Calculated properties

Q: What does r²SCAN give for sodium carbonate (P6₃/mmc)?
A: The cell volume per atom is 12 Å³/atom.
Measurements on Na2CO3 (C2/m) find a volume of 11.39 Å³/atom (110 K, diffraction).